Compound & Space group & measured & Method & Remark & Heat of formation [eV atom⁻¹] \\
\hline
La$_2$Cu$_2$GeGa & P$\bar{6}$m2 & - & DFT-PBEsol & - & -0.5 \\
Cd$_2$Al$_2$S$_2$Se$_3$ & P$\bar{3}$m1 & - & DFT-r2SCAN & doubtful: it includes the strain energy of another functional's geometry & -0.9 \\
Zr$_2$Ta$_2$Rh & I4/mmm & - & r²SCAN+D3(BJ)-ATM & - & -0.3 \\
HfZrW$_2$Ge$_2$ & I4mm & - & BLYP & doubtful: it includes the strain energy of another functional's geometry & -0.3 \\
Rb$_2$PbCd$_2$Te$_4$ & C2/m & - & PET-MAD-S 1.6 (machine-learned potential) & - & -0.9 \\
HfNb$_3$Mo$_2$N$_6$ & P3m1 & - & DFT (LDA) & - & -1.2 \\
HfZrTiTe$_6$ & R3 & - & rVV10 & - & -0.7 \\
AuVS$_2$ & R$\bar{3}$m & - & RPA@r²SCAN & doubtful: it includes the strain energy of another functional's geometry & -0.7 \\
Sc$_2$HfAu & P4/mmm & - & DFT (LDA) & - & -0.4 \\
VRuCo$_2$ & P4/mmm & - & RPA@r²SCAN & doubtful: it includes the strain energy of another functional's geometry & -0.1 \\
CdInAlO4 & Imma & - & DFT (LDA) & doubtful: it includes the strain energy of another functional's geometry & -2.2 \\
In$_4$PN$_2$Sb & Pm & - & DFT-r2SCAN & - & 0.0 \\
CuSbTe & Pmn2$_1$ & - & DFT-PBEsol & - & 0.0 \\
HfGe & Fm$\bar{3}$m & - & TM & - & -0.7 \\
chalcostibite CuSbS$_2$ & Pnma & formation enthalpy = -126.9 kJ/mol, or -0.3288 eV/atom (powder, 298 K, EMF with a Cu+ solid electrolyte) & PBEsol+D3(BJ) & doubtful: it includes the strain energy of another functional's geometry & -0.3 \\
SnHgSe$_2$ & P6$_3$mc & - & DFT (LDA) & - & -0.2 \\
Mn$_2$RhIn & F$\bar{4}$3m & - & AM05 & not the ground state & 0.1 \\
InAlO$_2$ & Pna2$_1$ & - & DFT-r2SCAN & - & -2.3 \\
MoCoNi$_2$Al$_2$ & I4/mmm & - & DFT (LDA) & doubtful: it includes the strain energy of another functional's geometry & -0.5 \\
IrCuAl$_4$ & R$\bar{3}$m & - & DFT-HSE06 & - & -0.5 \\
RbZnP & P6$_3$/mmc & - & DFT-r2SCAN & - & -0.5 \\
Mn2FeSn & F-43m & - & r²SCAN+rVV10 & - & 0.1 \\
LaCu2Al & P63/mmc & - & MS0 & - & -0.4 \\
CrW$_2$Ni$_9$ & P$\bar{3}$m1 & - & MACE-MPA-0 (machine-learned potential) & - & 0.0 \\
Rb$_3$TlCl$_4$ & I4/mmm & - & DFT-PBEsol & - & -1.7 \\
HfTiAu$_2$ & P4mm & - & MACE-MPA-0 (machine-learned potential) & - & -0.5 \\
InNiSn & F-43m & - & OFR2 & - & -0.2 \\
LiCuGa$_2$Se$_4$ & I$\bar{4}$ & - & SevenNet-0 (machine-learned potential) & - & -0.7 \\
HfAgInSn & Pmmm & - & PET-OMAD-S (machine-learned potential) & - & -0.2 \\
CdSnS$_2$ & Amm2 & - & DFT (LDA) & - & -0.5 \\
Hf$_5$Co & P4/mmm & - & BEEF-vdW & - & -0.1 \\
BaNiBr$_6$ & R$\bar{3}$m & - & DFT (LDA) & - & -1.3 \\